1. triclinic H₂InIBr₄ (P1): PBEsol+D3(BJ) calculated E_gap 1.93 eV
2. rhombohedral K₄HgSb₂ (potassium mercury antimonide) (R3̄m): PET-OMAD-S+D3(BJ) (machine-learned potential) (remark: without LO-TO splitting) ω_max(Γ) 199 cm-1
3. trigonal Ni-Cu-Ag compound NiCu₃Ag₂ (P3̄m1), under uniaxial strain of +1% in the [0001] direction: DFT (PBEsol) lowest Γ-point phonon frequency excluding acoustic modes (imaginary reported as negative) 48.06 cm-1
4. monoclinic Cd₃Sn₂ZnO₆ (cadmium tin zinc oxide) (C2): MACE-MPA-0 (machine-learned potential) formation energy per atom -1.17 eV atom⁻¹
5. AgGeP (R3m), on the lattice of AuGeP: hybrid DFT (HSE06) calculated E_gap 1.24 eV
6. monoclinic CsVBr₆ (cesium vanadium bromide) (C2/m): DFT (r2SCAN) formation energy per atom -1.22 eV atom⁻¹
7. tetragonal titanium disulfide (TiS₂) (I4₁/amd): hybrid DFT (HSE06) (remark: doubtful) calculated E_gap 0.26 eV; vs experiment: TiS2 (1T, P-3m1): band gap = 0.17 eV
8. monoclinic tungsten trifluoride (WF₃) (C2/m), biaxial ε∥ = +2.4%, (001) plane: optB88-vdW calculated E_gap 0.60 eV
9. monoclinic calcium tellurate (CaTeO₄) (P2/c): DFT (PBEsol) orientationally averaged effective hole mass (harmonic average) 2.916 m_e, shear modulus (VRH average) 48.36 GPa, modulus of elasticity (Hill average) 125.3 GPa, Voigt-Reuss-Hill Poisson ratio ν_VRH 0.296, longitudinal wave velocity of the polycrystalline aggregate 5.843 km/s
10. hexagonal Na₂LiSb (sodium lithium antimonide) (P6₃/mmc): DFT (PBEsol) bulk modulus K 23 GPa
11. zinc-blende ZnTe: DFT (r2SCAN) volume 28.6 Å³/atom; vs experiment: volume = 28.22 Å³/atom (diffraction)
12. trigonal Hf₂CN₄ (P3̄m1), under uniaxial strain of -2% in the [0001] direction: DFT (PBEsol) calculated minimum direct energy gap 2.595 eV